Calculated properties

compound & space group & case & theory & remark & result & experiment \\
\hline
Mo3ReS7Te & Cm & - & PBE+D3(BJ) & - & volume 18 Å3/atom & - \\
BiSbGa2Te6 & - & 2D sheet & WC & doubtful & electron affinity (EA) 4.6 eV & - \\
PbFe2SnO6 & R3 & under uniaxial strain of -2.4% in the [0001] direction, other dimensions fixed & PBE+U & - & largest single-site spin moment (m_max) 4.105 μB & - \\
WSe3 & P6/mmm & at p = 8 GPa & r2SCAN & - & mean density of states in a window of roughly ±0.4 eV centred on EF 0.663 states/eV per atom & - \\
MgO & P63/mmc & - & PBEsol & - & volume 18 Å3/atom & MgO (Fm-3m): volume = 9.34 Å³/atom (300 K, diffraction) \\
Al8C3Si3 & Cm & - & MACE-MPA-0 (machine-learned potential) & - & lowest optical phonon frequency at Γ (imaginary shown as negative) 84.19 1/cm & - \\
Rb2HgF4 & I4/mmm & at p = 1.5 GPa & PBEsol & - & volume 20 Å3/atom & - \\
NbAsP & Cm & at p = 8 GPa & PBE & doubtful: the average over energy may be far from the value at the Fermi level itself, and can even change the other way & mean density of states in a window of roughly ±0.4 eV centred on EF 0.144 states/eV per atom & - \\
GaAlNSb & Pmm2 & - & PBEsol & - & mean density of states in a window of roughly ±0.2 eV centred on EF 0.322 states/eV per atom; average Fermi velocity 7.584 10⁵ m/s & - \\
MgCd2S3 & P63mc & (10-10) biaxial strain, ε∥ = +2%, ε⊥ = 0 & r2SCAN & - & strain energy per atom 7.219 meV/atom; average in-plane normal stress (+ tensile, − compressive) 2.484 GPa & - \\
FePtPdNi & Pmmm & - & MS2 & - & mean density of states in a window of roughly ±0.2 eV centred on EF 0.674 states/eV per atom; average Fermi velocity 3.782 10⁵ m/s; electron spin polarization in an energy window around EF -53.75 %; largest single-site spin moment (m_max) 3.304 μB & - \\
SnMgSiGeN4 & Cm & (001) biaxial strain, ε∥ = +2%, ε⊥ = 0 & r2SCAN & - & mean nearest-neighbour distance 1.859 angstrom; shortest Mg–X distance (X in the first shell) 2.088 angstrom; longest Mg bond length in the first coordination shell 2.134 angstrom & - \\
Ga5P4As & R3m & - & PBEsol & - & D_calc 4.417 g/cm3; mean nearest-neighbour distance 2.361 angstrom; a-axis lattice constant 3.875 angstrom; cell parameter along the c axis 47.47 angstrom; Ga-site bond length averaged over the 4 nearest neighbours 2.373 angstrom & - \\
CuAlAsBr & I212121 & -1.6% equibiaxial strain in (001) & PBE & - & computed band-gap energy 1.0 eV & - \\
PbSnCl4 & - & 2D sheet, uniaxial Δa/a0 = +1%, with a the shortest lattice vector & r2SCAN & - & computed minimum direct band gap 3.267 eV & - \\
CaCdZn6S8 & P-42m & - & HSE06@PBE & - & computed band-gap energy 2.9 eV & - \\